Calculated properties

Compound	Symmetry	Case	Theory	Remark	Result	experimental value
ferroelectric orthorhombic ZrO2	-	-	r2SCAN, of the electrons alone, at long wavelengths	-	birefringence δ 0.068; index of refraction (n) 2.245	ZrO2 (phase not stated): size of the birefringence = 0.07, refractive index = 2.2 (average index)
RhCd2Pb	Fm-3m	-	DFT (r2SCAN)	-	V/N 20.6 A^3/atom	-
double perovskite Sr2CuTeO6	-	-	r2SCAN+U with the gap of HSE06, with independent particles	-	248 nm k value of the film 0.32; film refractive index at 248 nm 2.12	-
MgIn2Te4	I-4	-	r2SCAN+rVV10	-	V/N 35.2 A^3/atom	-
SrIr3Ga2	P6/mmm	-	DFT (r2SCAN)	-	V/N 17.7 A^3/atom	-
SnV6O12	P-1	-	r2SCAN+U	-	V/N 10.2 A^3/atom	-
double perovskite Sr2LuBiO6	-	-	Boltzmann equation in the hybrid HSE06	-	ratio of coherences' conductivity κ_C to total lattice thermal conductivity at room temperature (Boltzmann equation, HSE06) 10.88 %; lattice thermal conductivity anisotropy ratio κ_max/κ_min at room temperature (BTE, HSE06) 1.09; phonon thermal conductivity κ_ph at room temperature in the direction of poorest heat conduction, calculated with HSE06 3.69 W/m·K; HSE06-BTE average phonon linewidth normalized by frequency at room temperature 2.85 %; mean phonon thermal conductivity at room temperature from Boltzmann transport with the HSE06 hybrid functional 3.81 W/m·K	-
In2GeSe	I-42d	-	r2SCAN+rVV10	-	V/N 29.2 A^3/atom	-
Ag6Au7	R-3m	(11-26)-oriented surface	DFT (r2SCAN)	perhaps lowered by a distortion	surface formation energy 0.82 J/m^2	-
NiTiF6	R-3	-	DFT (r2SCAN)	-	ΔH_f -3.15 eV/atom	-
Cu2Al2SeS3	C2	-	DFT (r2SCAN)	-	V/N 19.1 A^3/atom	-
Y2Rh9B6	P6/mmm	-	DFT (r2SCAN)	-	shear modulus G 109 GPa; Young's modulus 281 GPa	-
In2AlN3	P6_3mc	-	DFT (r2SCAN)	-	calculated direct gap E_g^dir 0.83 eV	-
Mn5VO8	C2/m	-	r2SCAN+U	-	ΔH_f -2.15 eV/atom	-
Zr2TiC2	C2/m	-	DFT (r2SCAN)	-	bulk elastic modulus 174 GPa	-
Mn3PaO6	P1	-	DFT (r2SCAN)	-	lowest zone-center optical phonon frequency 127 cm⁻¹	-
LaRuSi3	I4mm	-	linear response in r2SCAN	-	electron-phonon coupling strength 0.47	-
Ga4SnSb2Te	I-42m	-	Boltzmann equation in r2SCAN+rVV10	-	proportion of κ_L due to wave-like phonon tunnelling at room temperature (Boltzmann equation, r2SCAN) 1.04 %; ratio of maximum to minimum directional lattice thermal conductivity at room temperature from the Boltzmann transport equation with the r2SCAN functional 1.11; minimum principal component of κ_ph(300 K) from the BTE at the r²SCAN level 13.39 W/m·K; mean relative spectral width of the phonon modes at room temperature from Boltzmann transport theory at the r²SCAN level 0.74 %; isotropic average of the lattice thermal conductivity tensor at room temperature (Boltzmann transport, r2SCAN meta-GGA) 14.39 W/m·K	-
Pb2MoO5	C2/m	-	hybrid DFT (HSE06)	-	ΔH_f -1.61 eV/atom	formation enthalpy = -1274 kJ/mol, or -1.651 eV/atom (298.15 K, solution calorimetry)
Y2ScN3	P-3m1	-	DD-RSH-CAM with spin-orbit coupling	-	calculated electronic band gap 0.98 eV	-
Ca3In2O6	Pbam	-	hybrid DFT (HSE06)	-	calculated direct gap E_g^dir 3.33 eV	-
CaIrSi3	I4mm	-	DFT (r2SCAN)	-	calculated electronic band gap 0.00 eV	band gap = 0 eV (a metal, no gap)
Zn2Sn2SbP3	P2221	-	DFT (r2SCAN)	-	bulk elastic modulus 65 GPa	-
AuPb3	I-42m	-	DFT (r2SCAN)	-	V/N 27.5 A^3/atom	volume = 26.27 Å³/atom (diffraction)